Volume, by material and method

C4H6CuN6S2 (P21/c)
- calculated, r2SCAN+rVV10: 10.79 Å³/atom
- measured: 11.22 Å³/atom (150 K, diffraction)

C5H5AgN2O2 (P21/c)
- calculated, r2SCAN+rVV10: 9.4 Å³/atom
- measured: 10.01 Å³/atom (294 K, diffraction)

La11In6Ge4 (I4/mmm)
- calculated, r2SCAN: 30.31 Å³/atom
- measured: 29.20 Å³/atom (diffraction)

Pb6B10O21 (P-1)
- calculated, r2SCAN: 12.44 Å³/atom
- measured: 12.25 Å³/atom (diffraction)

antiperovskite La3InN
- calculated, LDA: 25.31 Å³/atom
- calculated, AM05: 26.51 Å³/atom
- calculated, PBEsol: 25.97 Å³/atom
- calculated, SevenNet-l3i5 (machine-learned potential): 27.2 Å³/atom
- calculated, PET-MAD-S 1.6 (machine-learned potential): 26.65 Å³/atom
- calculated, PET-OMAD-S (machine-learned potential): 26.47 Å³/atom
- calculated, r2SCAN: 27.16 Å³/atom
- calculated, HSE06: 27.08 Å³/atom
- measured: 26.96 Å³/atom (diffraction)

CH6MnN10 (P21/c)
- calculated, r2SCAN+rVV10: 10.4 Å³/atom
- measured: 11.23 Å³/atom (260 K, diffraction)
- measured: 11.11 Å³/atom (200 K, diffraction)

red ZnP2
- calculated, LDA: 18.93 Å³/atom
- calculated, HSE06: 19.99 Å³/atom
- calculated, r2SCAN: 19.65 Å³/atom
- calculated, PBEsol: 19.33 Å³/atom
- calculated, PET-OMat-S (machine-learned potential): 20.21 Å³/atom
- calculated, PET-MAD-S 1.6 (machine-learned potential): 19.68 Å³/atom
- calculated, MACE-MPA-0+D3(BJ) (machine-learned potential): 19.29 Å³/atom
- calculated, r2SCAN+rVV10: 19.44 Å³/atom
- measured: 19.82 Å³/atom (diffraction)
- measured: 19.99 Å³/atom (diffraction)

C10H8O4 (P-1)
- calculated, r2SCAN+rVV10: 8.7 Å³/atom
- measured: 9.21 Å³/atom (298 K, diffraction)

Ti3Co5B2 (P4/mbm)
- calculated, PBE: 10.85 Å³/atom
- calculated, r2SCAN: 10.82 Å³/atom
- measured: 10.95 Å³/atom (diffraction)

AlNS2Cl4 (Pnma)
- calculated, r2SCAN+rVV10: 25.47 Å³/atom
- measured: 27.51 Å³/atom (diffraction)

Mg3B7O13Cl (F-43c)
- calculated, r2SCAN: 9.11 Å³/atom
- measured: 9.23 Å³/atom (diffraction)

CsEr2Ag3Te5 (Cmcm)
- calculated, HSEsol: 30.01 Å³/atom
- calculated, r2SCAN+rVV10: 30.53 Å³/atom
- measured: 30.75 Å³/atom (293 K, diffraction)

CsClO4 (F-43m)
- calculated, r2SCAN: 23.9 Å³/atom
- measured: 21.01 Å³/atom (diffraction)

YNi3Ga2 (P6/mmm)
- calculated, r2SCAN: 14.67 Å³/atom
- calculated, PBE: 15.04 Å³/atom
- measured: 14.99 Å³/atom (diffraction)

C7H6O2S5 (P21)
- calculated, r2SCAN+rVV10: 12.53 Å³/atom
- measured: 13.07 Å³/atom (293 K, diffraction)

Pr2MoC2 (P42/mnm)
- calculated, r2SCAN: 17.99 Å³/atom
- measured: 17.44 Å³/atom (diffraction)